Task: estimate the optB88-vdW result for TaNbW2S8 (P1).
Answer: TaWS4–NbWS4 mixing energy (Cm endmembers as reference) -0.311 meV atom⁻¹

Task: estimate the DFT-PBE result for the HfTa (11-20) surface (R-3m) (10.6 Å film) (remark: doubtful: it includes the strain energy of another functional's geometry).
Answer: surface energy σ 2.06 J m-2

Task: estimate the DFT-PBEsol result for a neutral Ga vacancy in CuGaAl (F-43m) (24-atom cell).
Answer: electronic density of states near the Fermi level (within about 0.4 eV) 0.309 states/eV per atom

Q: What does PET-MAD-S 1.6+D3(BJ) (machine-learned potential) give for PbZnSe2 (R3m)?
A: The formation energy is -0.54 eV atom⁻¹.

Q: What does PBE+D3(BJ) give for tin dioxide (SnO2) (P3121)?
A: The theoretical Eg^dir is 1.762 eV.
Experiment gives SnO2 (tetragonal, P42/mnm) a band gap of 3.54 eV (300 K).

Task: estimate the HSEsol result for a neutral In-on-Sb antisite defect (site 1 of 2) in a sheet of ScInSb2Te6 (20-atom cell) (remark: doubtful).
Answer: ionization potential 5.40 eV

Task: estimate the DFT (r2SCAN) result for B2 cobalt aluminide.
Answer: electronic density of states near the Fermi level (within about 0.2 eV) 0.344 states/eV per atom

Task: estimate the PBE+D3(BJ) result for a sheet of NbSSe (R3m) (2 layers) (remark: doubtful).
Answer: E_vac − EF 5.64 eV

Task: estimate the rev-vdW-DF2 result for a neutral S-on-Sb antisite defect in costibite cobalt antimony sulfide (Pmn21) (24-atom cell).
Answer: electronic density of states near the Fermi level (within about 0.4 eV) 0.334 states/eV per atom

Task: estimate the DFT-PBE result for the Ru2GeSi (001) surface (P21) (14.3 Å film) (remark: doubtful: it includes the strain energy of another functional's geometry).
Answer: surface energy σ 2.05 J m-2

Q: What does HSE06@PBE give for Ga5P2As3 (Cm)?
A: The theoretical Eg^dir is 1.809 eV.
Experimentally, GaAs0.6P0.4 (alloy, F-43m) has a band gap of 1.91 eV (300 K).

Task: estimate the TPSS result for the (001) surface of TiGeO4 (P21/c) (4.9 Å film).
Answer: ionization potential 7.14 eV

Task: estimate the DFT-PBEsol result for the ScAlN2 (110) surface (P4/mmm) (6.4 Å film).
Answer: surface energy σ 1.19 J m-2

Task: estimate the DFT (r2SCAN) result for a Sb-for-Ta substitution in TiTaNb2N4 (P3m1) (1 in 4).
Answer: electronic density of states near the Fermi level (within about 0.4 eV) 0.304 states/eV per atom

Q: What does revPBE+D3(BJ) give for the CaC2-type lutetium dicarbide (100) surface (I4/mmm) (7.0 Å film) (remark: doubtful: it includes the strain energy of another functional's geometry)?
A: The surface energy σ is 1.79 J m-2.

Task: estimate the DFT (r2SCAN) result for Hf3As2S3 (P-62m) (remark: doubtful: it includes the strain energy of another functional's geometry).
Answer: formation energy -1.27 eV atom⁻¹

Q: What does DFT-PBEsol give for ZrSiC2 (P63mc)?
A: The unit cell dimension a is 3.283 Å, the cell parameter along the c axis is 11.22 Å, the density ρ is 4.543 g/cm³, the mean nearest-neighbour distance is 1.970 Å and the shortest interatomic distance is 1.897 Å.

Task: estimate the DFT-PBEsol result for a neutral missing Nb atom (site 1 of 2) in TiNb2TaC4 (P2/m) (32-atom cell).
Answer: electronic density of states near the Fermi level (within about 0.4 eV) 0.283 states/eV per atom

Task: estimate the DFT-PBEsol result for the (110) surface of NiO (Fm-3m) (8.7 Å film) (remark: doubtful: the cells may be in different spin or electronic states, so their differences needn't come from the stated change).
Answer: magnetization M 0.10 μB/atom

Q: What does DFT (r2SCAN) give for a Re-for-W substitution (site 1 of 2) in W2MoCrC4 (Pmm2) (25% Re)?
A: The electronic density of states near the Fermi level (within about 0.4 eV) is 0.196 states/eV per atom.

Q: What does DFT-PBEsol give for the alpha-lithium metaborate (010) surface (4.4 Å film)?
A: The conduction band minimum below the vacuum level is 2.12 eV.

Task: estimate the PET-OMAD-S+D3(BJ) (machine-learned potential) result for ScSbSe2Te (R3m).
Answer: average volume per atom 24.6 Å3/atom

Q: What does PBE+D3(BJ) give for a Bi-for-Se substitution (next to 3 Ta) in TaWSe4 (P-6m2) (25% Bi)?
A: The electronic density of states near the Fermi level (within about 0.4 eV) is 0.226 states/eV per atom.

Task: estimate the r2SCAN+SOC result for the (010) surface of WMoSi4 (Cmmm) (11.7 Å film).
Answer: E_vac − EF 4.56 eV